Calculated properties

- PtTiSi (F4̄3m): DFT (PBEsol) mean atomic volume 16.6 Å³ per atom
- Mn₆Ti₆B (Fd3̄m): DFT (PBE) mean atomic volume 13.4 Å³ per atom
- KBeN (Cmce): PET-MAD-S 1.6 (machine-learned potential) mean atomic volume 13.4 Å³ per atom
- TiMo3CN3 (P3m1), -1.6% biaxial strain in the (0001) plane: DFT (PBEsol) mean atomic volume 9.6 Å³ per atom
- InGaAlAs3 (P3m1): GFN1-xTB (tight binding) mean atomic volume 23.8 Å³ per atom
- Ni₃Y₂PCl (R3m), -2% strain applied along the [0001] axis: MACE-MPA-0 (machine-learned potential) (remark: doubtful: it relaxed to a cell whose proportions differ from the given one's by over 8%) mean atomic volume 17.7 Å³ per atom
- lithium nitride hydride (I4₁/a), ε_biax = +2% in the (100) plane: DFT (PBEsol) mean atomic volume 9.7 Å³ per atom [measured: unstrained Li4NH (I41/a): volume = 9.79 Å³/atom (293 K, diffraction)]
- ordered Hf₀.₅Zr₀.₅Cl₄ (P2), ε_biax = +0.5% in the (001) plane: PBE+D3(BJ) mean atomic volume 27.6 Å³ per atom
- ZnCuCe (Imm2): PET-OMat-S (machine-learned potential) mean atomic volume 19.4 Å³ per atom
- AlGa₂InSb₄ (R3m): DFT (PBEsol) mean atomic volume 30.2 Å³ per atom
- ZnHgCd₂S₄ (P3m1): Stillinger-Weber (force field) mean atomic volume 23.5 Å³ per atom
- NiCo₂Ru₃ (P4/mmm): SevenNet-l3i5 (machine-learned potential) mean atomic volume 12.1 Å³ per atom
- TaTiO₄ (Cmmm), ε_biax = -0.5% in the (100) plane: SevenNet-0 (machine-learned potential) mean atomic volume 11.4 Å³ per atom
- CoScSi (Pnma): DFT (PBEsol) mean atomic volume 14.2 Å³ per atom
- Zn₂Mg₂SeTe₃ (Fmm2), -1.5% strain applied along the [100] axis: DFT (PBEsol) mean atomic volume 28.6 Å³ per atom
- NbVC₂ (P6̄m2): MACE-MPA-0 (machine-learned potential) mean atomic volume 10.4 Å³ per atom
- VMnO₄ (Cmmm): MACE-MPA-0 (machine-learned potential) mean atomic volume 10.8 Å³ per atom
- Pb2CGe (Cm): SevenNet-l3i5 (machine-learned potential) mean atomic volume 25.9 Å³ per atom
- ilmenite sodium antimonate: MACE-MPA-0 (machine-learned potential) mean atomic volume 13.4 Å³ per atom [measured: volume = 12.92 Å³/atom (diffraction)]
- ZrNbN₂ (P6̄m2): DFT-LDA mean atomic volume 11.0 Å³ per atom
- ordered MgS₀.₅Se₀.₅ (P3m1), -1% strain applied along the [0001] axis: SevenNet-l3i5+D3(BJ) (machine-learned potential) mean atomic volume 23.9 Å³ per atom
- Cd4HgSe5 (P3m1): CHGNet 0.3.0 (machine-learned potential) mean atomic volume 30.1 Å³ per atom
- WHfSe₅ (I4mm): AM05 mean atomic volume 39.4 Å³ per atom
- YSn2TaO6 (P4/mmm), at 12 GPa: CHGNet 0.3.0 (machine-learned potential) mean atomic volume 13.9 Å³ per atom